Calculated properties

Within r2SCAN+D3(BJ), Cd2Al2S2Se3 in P-3m1 (on the lattice of Mg2Al2S2Se3) is found to have a computed E_gap of 1.0 eV.
Mo2C in Pbcn ((100) biaxial strain, ε = +0.5%) was studied in HSE06, where its computed E_gap equals 0.0 eV. As measured, unstrained Mo2C (alpha-Mo2C, orthorhombic, Pbcn) has a band gap of 0 eV (a metal, no gap).
Ba2GeSe2S2 in P2_1/m (in the Ba2SiSe2S2 lattice) was studied in HSE06, where its computed E_gap equals 2.7 eV.
TiMo3Se2Te6 in P3m1 (-1.5% biaxial strain in (0001), no Poisson relaxation) was studied in r2SCAN, where its computed E_gap equals 0.0 eV.
CrOsCo4Al2 in R-3m was studied in PBEsol, where its computed E_gap equals 0.0 eV.
Within GW (G0W0 from PBEsol), rhombohedral Ba2BiTaO6 (at 6 gigapascals) is found to have a computed E_gap of 3.4 eV. Measurements on Ba2BiTaO6 (R-3) find a band gap of 3.2 eV (film, 40 nm, optical absorption).
MnFe8Ni3 in Pmmm (at 5 gigapascals) was studied in HSE06, where its computed E_gap equals 0.0 eV.
Within DD-r2SCANH, YTaN2O in Fmmm is found to have a computed E_gap of 1.7 eV. When YTaN2O (alloy, Pnma) is measured, the band gap is 2.1 eV (diffuse reflectance).
Sb5Se2 in I4/mmm was studied in optPBE-vdW, where its computed E_gap equals 0.0 eV.
AgC2N3 in Pnma was studied in LC-ωPBE, where its computed E_gap equals 10.1 eV.
Si2GeC3 in Cm (+1.6% biaxial strain in (100), no Poisson relaxation) was studied in HSE06, where its computed E_gap equals 2.6 eV.
NbMn8Ru3 in P3m1 was studied in HSEsol, where its computed E_gap equals 0.0 eV.
Within GLLB-SC, CaPb2Te3 in Immm is found to have a computed E_gap of 2.1 eV.
orthorhombic MnCoSi ((001) biaxial strain, ε = +1%) was studied in optB88-vdW, where its computed E_gap equals 0.0 eV.
Within HSE06, Ca2HfTiO6 in I4/m is found to have a computed E_gap of 4.6 eV.
Sn2GeS6 in R-3 (at 4 GPa) was studied in M06-2X, where its computed E_gap equals 4.4 eV.
Within PBEsol, W2CrMn in Fm-3m (in the V2CrMn lattice) is found to have a computed E_gap of 0.0 eV.
Within HSE06, Al3Mo2Cu in P4/mmm ((001) biaxial strain, ε = +1%) is found to have a computed E_gap of 0.0 eV.
GeBiSbTe4 in Cm was studied in TASK, where its computed E_gap equals 0.5 eV. In experiments on GeBiSbTe4 (trigonal, R-3m), the band gap is 0.2 eV.
Within HSE06, Ta4FeCu3 in P4/mmm is found to have a computed E_gap of 0.0 eV.
C2H7ClN4O4Te in P-1 was studied in HISS, where its computed E_gap equals 3.6 eV.
Ca3TaO6 in C2/m (+4.5% biaxial strain in (100), no Poisson relaxation) was studied in MS-PBEl, where its computed E_gap equals 0.0 eV.
Within HSE03, VMoCr2C2 in Pm is found to have a computed E_gap of 0.0 eV.
Within PBE0, MoO3 in P6_3 is found to have a computed E_gap of 4.3 eV. In the lab, MoO3 (α) shows a band gap of 3.0 eV (approximate, reported values vary from 2.7 to 3.2 eV).